Computed values

## indium antimonide-I
HSE06 hybrid DFT results
calculated band gap: 0.33 eV
measured: band gap 0.17 eV (ZnS type, 298 K)

## HfSe2 (hafnium diselenide) (Pnma, no. 62)
rev-vdW-DF2 results
remark: doubtful: the gap is so narrow that the bands may be crossed or inverted
calculated band gap: 0.04 eV
measured: HfSe2 (P-3m1): band gap 1.1 eV

## Co-Cu compound CoCu (P4/nmm, no. 129), at 10 GPa
WC results
calculated band gap: 0.00 eV

## SnS2 (tin disulfide) (R-3m, no. 166), +2.4% uniaxial strain along [1-100]
r2SCAN+D3(BJ) results
calculated band gap: 1.27 eV
measured: unstrained SnS2 (P-3m1): band gap 2.31 eV

## Bi2Te3 (bismuth telluride) (R-3m, no. 166)
HSE06 hybrid DFT results
calculated band gap: 0.00 eV
measured: band gap 0.14 eV (300 K, optical absorption)

## vacancy-ordered double perovskite rubidium hexachlorotellurate (Fm-3m, no. 225)
DFT (PBEsol) results
calculated band gap: 2.42 eV
measured: optical gap 2.38 eV (300 K, diffuse reflectance)

## β-lead dioxide (P42/mnm, no. 136), +0.5% biaxial strain in the (110) plane
HSE12s results
remark: doubtful: so small a gap may close between the k-points
calculated band gap: 0.05 eV
measured: unstrained PbO2 (β, P42/mnm): optical gap 1.7 eV

## ordered Mg0.25Cd0.5Hg0.25S (I-42m, no. 121), -0.8% uniaxial strain along [100]
DFT (PBEsol) results
calculated band gap: 1.13 eV